DFT results

| Formula | Symmetry | System | experimental value | Theory | Remark | Result |
|---|---|---|---|---|---|---|
| In7N2P3As2 | Imm2 | - | - | GFN1-xTB (tight binding) | - | mean atomic volume 23.7 Å³ per atom |
| PtCo3Fe2 | Cmmm | -0.8% equibiaxial strain in (100) | - | EAM (force field) | - | mean atomic volume 11.3 Å³ per atom |
| TaWMo2Si8 | Pmmm | +1.5% biaxial strain in the (100) plane, other dimensions held | - | PBEsol | - | electronic density of states near the Fermi level (within about 0.4 eV) 0.224 states/eV per atom; elastic strain energy 9.470 meV per atom; direction-averaged in-plane stress σip (positive for tension) 7.358 GPa |
| Co2Ti2Ba2As4O | I4/mmm | -1.2% equibiaxial strain in (001) | - | PBE | - | mean atomic volume 19.8 Å³ per atom |
| Al2ScN3 | P3m1 | +4.5% uniaxial strain along [1-100], other dimensions held | - | PET-MAD-S 1.6 (machine-learned potential) | - | elastic strain energy 21.27 meV per atom; applied uniaxial stress (σ > 0 for tension) 12.68 GPa |
| La2SSe2 | P-6m2 | - | - | r2SCAN | - | frequency of the lowest Γ-point optical mode (negative values denote imaginary frequencies) -46.00 cm^-1 |
| indium vanadate | Cmmm | - | - | r2SCAN | doubtful: it includes the strain energy of another functional's geometry | enthalpy of formation -2.10 eV atom⁻¹ |
| double perovskite cesium sodium scandium chloride | Fm-3m | - | - | PBEsol | - | electron effective mass m* 2.64 m0 |
| α-manganese sulfide | Fm-3m | 12 GPa | MnS (Fm-3m) at ambient pressure: volume = 17.82 Å³/atom (diffraction) | r²SCAN+rVV10 | not the ground state | mean atomic volume 15.3 Å³ per atom |
| TiSi2TaC4 | P3m1 | -0.8% equibiaxial strain in (11-20) | - | PBE | - | lattice constant a 3.195 Å; cell parameter along the c axis 10.83 Å; crystallographic density Dx 5.740 g/cm³; average nearest-neighbor distance ⟨dNN⟩ 1.943 Å; minimum distance from Ti to its nearest neighbors 1.991 Å; longest Ti–neighbour distance in the first coordination sphere 2.105 Å |
| hafnium titanate | P4/mmm | - | - | r2SCAN | - | electron effective mass m* 2.02 m0 |
| PdTiCu2 | P4/mmm | using the Cu2ZrPd cell parameters | - | PBEsol | - | average nearest-neighbor distance ⟨dNN⟩ 2.683 Å; mean distance between the titanium site and the 14 closest atoms 2.860 Å |
| MoVC2 | P4/mmm | using the VNbC2 cell parameters | - | PBEsol | - | B0 274 GPa |
| Cd2SeTe | R3m | - | - | PET-OMAD-S (machine-learned potential) | - | frequency of the lowest Γ-point optical mode (negative values denote imaginary frequencies) 27.35 cm^-1 |
| Zn2CdTe3 | I-4m2 | under +4.5% shear between [001] and [110] | - | PET-MAD-S 1.6 (machine-learned potential) | without LO-TO splitting | maximum zone-center phonon frequency (no LO-TO splitting) 185 cm^-1 |
| rock-salt vanadium monoxide | Fm-3m | - | - | PBEsol | - | electronic density of states near the Fermi level (within about 0.2 eV) 1.131 states/eV per atom; mean Fermi speed 4.517 10⁵ m/s |
| FeCrB8 | P2/m | -1.2% equibiaxial strain in (001) | - | PBEsol | doubtful: the average over energy may be far from the value at the Fermi level itself, and can even change the other way | electronic density of states near the Fermi level (within about 0.2 eV) 0.217 states/eV per atom |
| boron phosphate | I222 | -1.5% uniaxial deformation along [100] | - | PBE+D3(BJ) | - | elastic strain energy 4.292 meV per atom; applied uniaxial stress (σ > 0 for tension) -7.453 GPa |
| Nb2Ti3CN4 | R3m | - | - | PET-OMAD-S (machine-learned potential) | - | Voigt–Reuss–Hill shear modulus 152.1 GPa; polycrystalline Young's modulus (Hill) 384.5 GPa; stiffness matrix element C11 460.6 GPa; stiffness matrix element C12 139.0 GPa; stiffness matrix element C13 205.8 GPa; stiffness matrix element C33 426.4 GPa |
| BiSbSeTe2 | P1 | under +2.25% shear between [100] and [001] | - | PBE+D3(BJ) | doubtful: it relaxed to a cell whose proportions differ from the given one's by over 8% | calculated electronic band gap 0.08 eV |
| BiSbSe3 | - | ultrathin sheet, -1% uniaxial strain along the shortest lattice vector | - | PBE | - | average nearest-neighbor distance ⟨dNN⟩ 2.877 Å; thickness d from the bottommost to the topmost atom 7.000 Å; minimum distance from Bi to its nearest neighbors 2.864 Å; longest Bi–neighbour distance in the first coordination sphere 3.098 Å; transverse in-plane strain ε_trans 0.249 % |
| WSeTe | - | ultrathin sheet, isotropic in-plane strain of +1.2% | - | revPBE | - | calculated lowest direct bandgap 1.168 eV |
| boron nitride | P-6m2 | +1.5% equibiaxial strain in (0001) | - | rev-vdW-DF2 | - | elastic strain energy 12.76 meV per atom; direction-averaged in-plane stress σip (positive for tension) 15.20 GPa |
| GaAgCaSb2 | P3m1 | - | - | PBEsol | - | lattice constant a 4.527 Å; cell parameter along the c axis 7.360 Å; crystallographic density Dx 5.862 g/cm³; average nearest-neighbor distance ⟨dNN⟩ 2.799 Å; minimum distance from Ga to its nearest neighbors 2.683 Å; longest Ga–neighbour distance in the first coordination sphere 2.810 Å |
| GeSiO4 | C2 | on the lattice of SnSiO4 | - | HSE06@PBE | - | calculated electronic band gap 5.68 eV |
| Hg3Sb2 | Pn-3m | - | - | PBE | - | enthalpy of formation 0.22 eV atom⁻¹ |
| CdMgTe2 | P4/mmm | -1% uniaxial deformation along [001] | - | PBEsol | - | electronic density of states near the Fermi level (within about 0.2 eV) 0.243 states/eV per atom; mean Fermi speed 4.233 10⁵ m/s; elastic strain energy 0.650 meV per atom; applied uniaxial stress (σ > 0 for tension) -0.904 GPa |
| wurtzite gallium nitride | - | using the AlN cell parameters | unstrained GaN (P63mc): band gap = 3.36 eV (bulk) | HSE06 | - | calculated lowest direct bandgap 3.714 eV |
| ScPb2NbO6 | Amm2 | -1% biaxial strain in the (100) plane | - | PBE | - | mean atomic volume 14.2 Å³ per atom |
| In5Al3N8 | C2/m | +0.5% biaxial strain in the (010) plane | - | LDA | - | calculated lowest direct bandgap 1.148 eV |
| TiZrBa2O6 | P4/mmm | - | TiZrBa2O6 (alloy, Pm-3m): band gap = 3.3 eV (diffuse reflectance) | HSE06 | - | calculated electronic band gap 3.75 eV |
| TaScBa2O6 | P4/mmm | - | - | PBEsol | - | enthalpy of formation -3.30 eV atom⁻¹ |